When TiTa$_2$NbN$_4$ (#10) (under 3 GPa pressure) is calculated with DFT-r2SCAN, the average volume per atom is 10.3 Å3/atom. When Sr2RuSnO6 (P4/mmm, No. 123) (under 5 GPa pressure) is calculated with DFT-r2SCAN, the average volume per atom is 12.5 Å3/atom. When ordered ZnS$_{0.5}$Se$_{0.5}$ (#160) (-0.8% strain applied along the [0001] axis) is calculated with DFT-PBE, the average volume per atom is 22.2 Å3/atom. We ran DFT-PBE on CaHfPd$_4$P$_4$ (#12) and found that its average volume per atom is 16.9 Å3/atom. Measurements on unstrained MgTl (Pm-3m) find a volume of 23.88 Å³/atom (diffraction). When B2 MgTl (#221) (+1.5% (001) biaxial strain) is calculated with PET-MAD-S 1.6 (machine-learned potential), the average volume per atom is 24.1 Å3/atom. When In$_2$Si$_3$O$_9$ (#193) is calculated with DFT (LDA), the average volume per atom is 12.1 Å3/atom. We ran DFT-r2SCAN on SrWO$_4$ (strontium tungstate) (#141) and found that its average volume per atom is 16.9 Å3/atom. We ran DFT-PBEsol on ordered Ge$_{0.5}$Si$_{0.5}$O$_2$ (#9) and found that its average volume per atom is 15.1 Å3/atom.